Lattice constant a, by material and method

### C4H6N4O4 (R-3)
| source | value | notes |
|---|---|---|
| r²SCAN+D3(BJ) | 23.03 Å | calculated |
| lab | 23.093 Å | 293 K, diffraction |

### LuSF (R-3m)
| source | value | notes |
|---|---|---|
| DFT (PBEsol) | 3.89 Å | calculated |
| DFT (r2SCAN) | 3.913 Å | calculated |
| hybrid DFT (HSE06) | 3.932 Å | calculated |
| lab | 3.975 Å | diffraction |

### Dy2O2S (P-3m1)
| source | value | notes |
|---|---|---|
| DFT (PBEsol) | 3.755 Å | calculated |
| lab | 3.802 Å | powder, XRD pattern fitting |
| lab | 3.803 Å | La2O3 type |
| lab | 3.801 Å | powder XRD |

### MoAl5 (P321)
| source | value | notes |
|---|---|---|
| DFT (r2SCAN) | 4.889 Å | calculated |
| lab | 4.933 Å | diffraction |

### D019 WCo3 (P63/mmc)
| source | value | notes |
|---|---|---|
| DFT (r2SCAN) | 5.053 Å | calculated |
| DFT (PBEsol) | 5.046 Å | calculated |
| DFT (PBE) | 5.107 Å | calculated |
| lab | 5.12 Å | DO19 |
| lab | 5.13 Å | Ni3Sn type (D0_19), X-ray diffraction |
| lab | 5.11 Å | D019, Ni3Sn type |

### Rb2HgO2 (I4/mmm)
| source | value | notes |
|---|---|---|
| hybrid DFT (HSE06) | 4.181 Å | calculated |
| DFT (PBEsol) | 4.118 Å | calculated |
| DFT (r2SCAN) | 4.135 Å | calculated |
| lab | 4.139 Å | diffraction |

### Y3CuSiS7 (P63)
| source | value | notes |
|---|---|---|
| DFT (r2SCAN) | 9.888 Å | calculated |
| lab | 9.854 Å | hexagonal |
| lab | 9.84 Å | hexagonal |

### rock-salt GdS
| source | value | notes |
|---|---|---|
| DFT (PBEsol) | 5.521 Å | calculated |
| lab | 5.565 Å | NaCl type, 298 K |
| lab | 5.56 Å | - |
| lab | 5.566 Å | cubic |